Calculated properties

[r2SCAN] Cu2InAlS2Se2 in C2: calculated maximum gap around the Fermi energy = 0.932 eV, calculated gap between the highest occupied and lowest unoccupied levels = 0.932 eV
[LDA] Cu2Al2SSe3 in C2, Te substituting for Se (site 2 of 2), 1 in 18: calculated maximum gap around the Fermi energy = 1.040 eV, calculated gap between the highest occupied and lowest unoccupied levels = 1.040 eV
[HSE03] Ca3AsClBr2 in P4/mmm: calculated maximum gap around the Fermi energy = 2.377 eV, calculated gap between the highest occupied and lowest unoccupied levels = 2.377 eV
[HSE06] Ba3W2O9 in R-3m: calculated maximum gap around the Fermi energy = 4.132 eV, calculated gap between the highest occupied and lowest unoccupied levels = 4.132 eV
[HSE06] RaB2PbO6 in R-3: calculated maximum gap around the Fermi energy = 3.441 eV, calculated gap between the highest occupied and lowest unoccupied levels = 3.441 eV
[HSE06] GaAl2As2Sb in Imm2, neutral arsenic vacancy defect, 30-atom cell: calculated maximum gap around the Fermi energy = 0.370 eV, calculated gap between the highest occupied and lowest unoccupied levels = 0.000 eV
[DSH] wurtz-stannite Cu2CdSiS4: calculated maximum gap around the Fermi energy = 2.938 eV, calculated gap between the highest occupied and lowest unoccupied levels = 2.938 eV [experimental value: band gap = 2.52 eV (powder, UV/Vis/NIR diffuse reflectance)]
[HSE06] NaBS2 in R-3c, O substituting for S (2-fold site), 1 in 24: calculated maximum gap around the Fermi energy = 3.634 eV, calculated gap between the highest occupied and lowest unoccupied levels = 3.634 eV
[HSE06] Fr2Se3 in Cc: calculated maximum gap around the Fermi energy = 1.709 eV, calculated gap between the highest occupied and lowest unoccupied levels = 1.709 eV
[HSE06] LiH2AsOF6 in Imma: calculated maximum gap around the Fermi energy = 7.277 eV, calculated gap between the highest occupied and lowest unoccupied levels = 7.277 eV
[HSEsol] cubic cerium dioxide: calculated maximum gap around the Fermi energy = 3.571 eV, calculated gap between the highest occupied and lowest unoccupied levels = 3.571 eV [experimental value: band gap = 3.2 eV (bulk)]
[HSE06] Cs2NaAuF6 in I4/mmm, chlorine at the fluorine position (6-fold site), 1 in 18: calculated maximum gap around the Fermi energy = 3.005 eV, calculated gap between the highest occupied and lowest unoccupied levels = 2.989 eV
[BLYP+D3] LuH2O2Cl in Pnma, N substituting for O (site 2 of 2), 12.5% N: calculated maximum gap around the Fermi energy = 3.068 eV, calculated gap between the highest occupied and lowest unoccupied levels = 0.514 eV
[DD-RSH-CAM] CdZn2Se3 in I-4m2, neutral Zn-on-Cd antisite, 30-atom cell: calculated maximum gap around the Fermi energy = 2.413 eV, calculated gap between the highest occupied and lowest unoccupied levels = 2.413 eV
[PBEsol] HfSnPtSe6, neutral hafnium-on-tin antisite in a sheet, 36-atom cell: calculated maximum gap around the Fermi energy = 0.911 eV, calculated gap between the highest occupied and lowest unoccupied levels = 0.911 eV
[HSE06] InGa5Al2As8 in R3m, neutral arsenic vacancy defect (site 5 of 8), 48-atom cell (remark: doubtful: a hybrid seldom loses a moment, so this one has probably kept a false state from its start): calculated maximum gap around the Fermi energy = 0.798 eV, calculated gap between the highest occupied and lowest unoccupied levels = 0.000 eV, total magnetic moment per cell = 0.000 Bohr magnetons, largest on-site spin moment = 0.000 Bohr magnetons
[r2SCAN] titanite-type CaGe2O5 in C2/c, S substituting for O (site 1 of 3), 1 in 20 (remark: doubtful: the cell isn't fully relaxed): calculated maximum gap around the Fermi energy = 2.203 eV, calculated gap between the highest occupied and lowest unoccupied levels = 2.203 eV
[HSE06] Y2Sc3In2N7 in R3m, hafnium at the scandium position (site 3 of 3), 1 in 9: calculated maximum gap around the Fermi energy = 1.414 eV, calculated gap between the highest occupied and lowest unoccupied levels = 0.000 eV
[GW (G0W0@r2SCAN)] La3AgSnS7 in P63: calculated maximum gap around the Fermi energy = 3.612 eV, calculated gap between the highest occupied and lowest unoccupied levels = 3.612 eV
[HSE06] Sr2ZrMnO6 in Fm-3m (remark: not the ground state): calculated maximum gap around the Fermi energy = 3.356 eV, calculated gap between the highest occupied and lowest unoccupied levels = 3.356 eV, largest on-site spin moment = 2.705 Bohr magnetons
[HSE06] Sn3S2Se4, neutral selenium-on-tin antisite (next to 4 S and 2 Se) in a sheet, 27-atom cell: calculated maximum gap around the Fermi energy = 1.758 eV, calculated gap between the highest occupied and lowest unoccupied levels = 1.758 eV
[vdW-DF2] In5GaSe3S3 in P1, neutral indium interstitial, 36-atom cell: calculated maximum gap around the Fermi energy = 0.735 eV, calculated gap between the highest occupied and lowest unoccupied levels = 0.000 eV
[GW (G0W0@HSE06)] Hf2Se3Te in Pm: calculated maximum gap around the Fermi energy = 0.530 eV, calculated gap between the highest occupied and lowest unoccupied levels = 0.530 eV
[HSE06] CdZnTe2 in P-4m2, Hg substituting for Zn, 1 in 8: calculated maximum gap around the Fermi energy = 1.590 eV, calculated gap between the highest occupied and lowest unoccupied levels = 1.590 eV
[HSE06] YScIn2N4 in P21/m: calculated maximum gap around the Fermi energy = 2.164 eV, calculated gap between the highest occupied and lowest unoccupied levels = 2.164 eV
[DD-r2SCANH] MgZn3S4 in P3m1: calculated maximum gap around the Fermi energy = 4.188 eV, calculated gap between the highest occupied and lowest unoccupied levels = 4.188 eV [experimental value: Zn0.75Mg0.25S (alloy, P63mc): band gap = 3.95 eV (film, 300 K, optical transmission)]
[r2SCAN] chalcopyrite silver indium telluride, yttrium at the silver position, 1 in 8: calculated maximum gap around the Fermi energy = 0.559 eV, calculated gap between the highest occupied and lowest unoccupied levels = 0.000 eV [experimental value: undoped AgInTe2 (chalcopyrite, I-42d): band gap = 0.95 eV]
[r2SCAN50] ZnGaNO in Pca21, P substituting for N, 1 in 8: calculated maximum gap around the Fermi energy = 5.337 eV, calculated gap between the highest occupied and lowest unoccupied levels = 5.337 eV
[HSE06] TiO2(B) in C2/m, V substituting for Ti (5-fold site), 1 in 12: calculated maximum gap around the Fermi energy = 3.178 eV, calculated gap between the highest occupied and lowest unoccupied levels = 3.178 eV, total magnetic moment per cell = 1 Bohr magnetons, largest on-site spin moment = 0.775 Bohr magnetons [experimental value: TiO2 (TiO2 (B), C2/m): band gap = 3.0 eV (n-type)]
[DD-RSH-CAM] BTO in Amm2, tellurium at the titanium position, 1 in 6: calculated maximum gap around the Fermi energy = 3.584 eV, calculated gap between the highest occupied and lowest unoccupied levels = 3.584 eV [experimental value: BaTiO3 (P4mm): band gap = 3.3 eV (n-type)]
[r2SCAN] BaSrAl4O8 in P-31m, neutral oxygen vacancy defect (4-fold site), 42-atom cell: calculated maximum gap around the Fermi energy = 3.588 eV, calculated gap between the highest occupied and lowest unoccupied levels = 3.588 eV
[DD-r2SCANH] Y2Sc5InN8 in R3m, neutral Sc vacancy (site 2 of 5), 48-atom cell (remark: doubtful: the moment doesn't fit the electron count, so bands are partly filled on this k-mesh): calculated maximum gap around the Fermi energy = 1.008 eV, calculated gap between the highest occupied and lowest unoccupied levels = 0.000 eV, total magnetic moment per cell = 2.5 Bohr magnetons, largest on-site spin moment = 0.461 Bohr magnetons